Within PW91, PbGaSnH (P3m1) (remark: doubtful) is found to have an electronic density of states near the Fermi level (within about 0.2 eV) of 0.174 states/eV per atom. WMoGeSi3 (Cm) (+1% biaxial strain in the (001) plane) was studied in DFT (PBE), where its electronic density of states near the Fermi level (within about 0.2 eV) equals 0.129 states/eV per atom, its ΔE vs. the undeformed cell equals 4.078 meV atom⁻¹ and its direction-averaged in-plane stress σ$_{ip}$ (positive for tension) equals 4.446 GPa. Within rev-vdW-DF2, Mo4S5Se3 (P3m1) (-1% biaxial strain in the (0001) plane) (remark: doubtful) is found to have an electron effective mass of 0.71 m₀. Mn2P2S3Se3 (Cm) was studied in rSCAN (remark: doubtful: it includes the strain energy of another functional's geometry), where its heat of formation equals -0.57 eV/atom. Experimentally, Ga0.6In0.4As (alloy, F-43m) has a band gap of 0.9 eV (polycrystal, direct, n-type, extrapolated to 0 K, optical absorption). Within DFT (PBE), In$_{2}$Ga$_{3}$As$_{5}$ (Imm2) (-2.4% biaxial strain in the (001) plane) is found to have a computed energy gap of 0.00 eV. Within DFT (PBEsol), AuCu3-type ScIn3 (Pm-3m) (-1% biaxial strain in the (111) plane) (remark: doubtful) is found to have an electronic density of states near the Fermi level (within about 0.2 eV) of 0.507 states/eV per atom and an average electron speed at the Fermi level of 5.721 10⁵ m/s. Within DFT (PBE), Zr$_{3}$CN (R3c) is found to have a cell parameter a of 5.712 angstrom, a c lattice constant of 15.96 angstrom, a density of 6.621 g/cm³, a mean nearest-neighbor separation of 2.286 angstrom, a shortest Zr nearest-neighbour distance of 2.281 angstrom and a longest Zr–X distance (X = first-shell neighbor) of 2.338 angstrom. Experimentally, ZnO (P63mc) has a Young's modulus of 123.5 GPa (polycrystal, 298 K). Experimentally, ZnO (hexagonal, P63mc) has a shear modulus of 45 GPa (293 K, polycrystal average from single-crystal data). Experimentally, ZnO (zincite, P63mc) has a transverse speed of sound of 2.803 km/s (polycrystal, 298 K, 99% dense, ultrasonic interferometry). rock-salt ZnO (Fm-3m) was studied in r2SCAN meta-GGA, where its isotropic shear modulus μ (Hill approximation) equals 70.67 GPa, its modulus of elasticity (Hill average) equals 188.4 GPa, its C12 equals 154.8 GPa, its C44 equals 90.12 GPa and its transverse acoustic velocity v$_{T}$ in polycrystalline form equals 3.200 km s⁻¹. ScGe2SbTe5 (P3m1) (+1% uniaxial strain along [1-100]) was studied in rev-vdW-DF2, where its average strain perpendicular to the loading direction equals -0.269 %. Within rev-vdW-DF2, PdTe$_{2}$ (P-3m1) is found to have a resistivity–mean free path product in the basal plane of 12.39 10⁻¹⁶ Ω m². Within PBE+D3(BJ), ZrMoSe$_{2}$Te$_{2}$ (Cm) is found to have a volume of 23.9 Å³/atom. Within PBE+U, Mn2CoSb2O8 (P21/c) is found to have a net magnetization of 0.00 μ_B/atom. Ca2NBr (R-3m) (+1.5% biaxial strain in the (0001) plane) was studied in DFT (PBEsol), where its volume equals 20.2 Å³/atom. Ga$_{2}$S$_{2}$Se (P-3m1) (at 0.5 GPa) was studied in PBE+D3(BJ), where its cell parameter a equals 3.679 angstrom, its c lattice constant equals 9.539 angstrom, its density equals 4.197 g/cm³, its longest Ga–X distance (X = first-shell neighbor) equals 2.359 angstrom and its ΔV/V$_{0}$ equals -1.369 %. In the lab, Ga2SeS (alloy, P63/mmc) shows an electronic permittivity of 6.21 (single-oscillator fit of optical refractive index). Within PBE+D3(BJ), Ga2SeS (P63mc) (remark: doubtful) is found to have an average electronic part of the relative permittivity of 7.173 and a n$_{∞}$ (orientational average) of 2.678. Within DFT (PBE), PbGe (F-43m) is found to have a volume of 33.7 Å³/atom.